Computed values

Q: What does HSE06 give for trigonal BaPb$_2$Te$_3$ (space group P$\bar{3}$m1)?
A: The computed band gap is 1.64 eV.

Q: What does PBEsol give for monoclinic W$_2$MoCo$_2$Ni$_7$ (space group C2/m) (-1.5% isotropic strain within the (010) plane)?
A: The mean density of states in a window of roughly ±0.4 eV centred on E$_F$ is 1.013 states/eV per atom, the E(ε) − E(0) is 6.992 meV atom⁻¹ and the avg. in-plane stress (+ = tension) is -6.493 GPa.

Task: estimate the SevenNet-0 (machine-learned potential) result for tetragonal TbOF (space group P4/nmm).
Answer: V/N 12.2 Å3/atom

Task: estimate the PBEsol result for trigonal Sn$_6$Pb$_5$Si$_5$ (space group P3m1).
Answer: V/N 31.2 Å3/atom

Task: estimate the LDA result for trigonal Ba$_3$CaGe$_2$O$_8$ (space group P$\bar{3}$m1).
Answer: computed band gap 4.17 eV

Q: What does r²SCAN give for rhombohedral GaAl$_3$P$_3$Bi (space group R3m)?
A: The second-order elastic constant C$_{13}$ is 37.96 GPa, the second-order elastic constant C$_{33}$ is 147.9 GPa, the second-order elastic constant C$_{44}$ is 39.20 GPa, the Poisson's ratio (Voigt–Reuss–Hill average) is 0.254, the longitudinal sound velocity v$_l$ (polycrystalline) is 5.688 km s⁻¹ and the transverse sound velocity v$_t$ of the polycrystalline aggregate is 3.266 km s⁻¹.

Measurements on ScCuO2 (P63/mmc) find a volume of 12.77 Å³/atom (100 K, diffraction).
Q: What does HSE06 give for hexagonal delafossite ScCuO$_2$?
A: The V/N is 12.9 Å3/atom.

Q: What does TPSS give for tetragonal Ag$_2$NiAu (space group P4/mmm) (4.5 GPa)?
A: The V/N is 15.0 Å3/atom.

Q: What does HSE06 give for Sn6S5 (space group C2/m)?
A: The mean density of states in a window of roughly ±0.4 eV centred on E$_F$ is 0.219 states/eV per atom.

Q: What does PBEsol give for hexagonal NpB$_2$ (space group P6/mmm)?
A: The Debye temperature Θ$_D$ from the average sound velocity is 587.8 K.

Task: estimate the r²SCAN result for Ti3Cu2In3 (space group P-62m) (-0.8% biaxial strain in the (0001) plane).
Answer: net spin moment 0.12 μB per atom

Task: estimate the r²SCAN result for cubic ZrRuCo$_4$ (space group F$\bar{4}$3m).
Answer: net spin moment 1.23 μB per atom

Task: estimate the r²SCAN result for rhombohedral SnBi$_2$ZrO$_6$ (space group R3) (+4.5% [0001]/[1$\bar{1}$00] shear strain).
Answer: E(ε) − E(0) 1.034 meV atom⁻¹ and shear stress 0.570 GPa

Q: What does TASK give for rhombohedral CuSiAsS (space group R3m)?
A: The absorption edge at α = 10 μm⁻¹ is 2.382 eV, the power reflection coefficient at 589 nm is 29.07 %, the index of refraction at 589 nm is 3.288, the extinction coefficient k at 589 nm is 0.391, the index of refraction at 193 nm is 2.259 and the extinction coefficient k at 193 nm is 1.722.

Task: estimate the MACE-MPA-0 (machine-learned potential) result for Ti6RuPd (space group Pm-3) (remark: doubtful: the cell is unstable against strain in DFT).
Answer: longitudinal sound velocity v$_l$ (polycrystalline) 5.026 km s⁻¹, transverse sound velocity v$_t$ of the polycrystalline aggregate 1.698 km s⁻¹ and Debye temperature Θ$_D$ from the average sound velocity 229.9 K

Q: What does r²SCAN give for tetragonal NiPtCu$_6$ (space group P4/mmm)?
A: The V/N is 11.9 Å3/atom.

Task: estimate the MS-PBEl result for orthorhombic ZrPdSb (space group Pnma).
Answer: formation enthalpy -0.86 eV per atom

Task: estimate the HSE06 result for rhombohedral SrCa$_3$MgIn$_3$ (space group R3m) (R3m site ordering, fraction of unlike pairs = 25%) (remark: doubtful: it includes the strain energy of another functional's geometry).
Answer: formation enthalpy -0.39 eV per atom

Experimentally, GaN (P63mc) has a density of 6.095 g/cm³.
Task: estimate the HSE06 result for B1 GaN.
Answer: lattice parameter a 4.209 Å, density 7.458 g/cc, avg. NN distance r$_{NN}$ 2.105 Å, min. Ga–1NN distance 2.105 Å and longest center-to-vertex distance in the Ga coordination polyhedron 2.105 Å

Task: estimate the HSE06 result for trigonal B$_4$P$_2$NSb (space group P3m1).
Answer: computed band gap 0.00 eV

Q: What does r2SCAN+D4 give for monoclinic C$_4$H$_4$N$_8$ (space group P2$_1$/c) (6 GPa)?
A: The CBM effective mass is 1.27 m₀.

Q: What does BEEF-vdW give for orthorhombic Sr$_2$CuO$_3$ (space group Immm) (+1.5% isotropic strain within the (100) plane)?
A: The mean density of states in a window of roughly ±0.2 eV centred on E$_F$ is 0.135 states/eV per atom, the E(ε) − E(0) is 4.612 meV atom⁻¹ and the avg. in-plane stress (+ = tension) is 3.353 GPa.

Q: What does AK13 give for K2SrCdSb2 (space group P-4m2) (remark: doubtful)?
A: The hole conductivity effective mass (directional harmonic mean) is 0.815 m₀.

Task: estimate the GFN1-xTB (tight binding) result for SiGe3 (space group P3m1) (-1.5% biaxial strain in the (0001) plane).
Answer: computed band gap 0.00 eV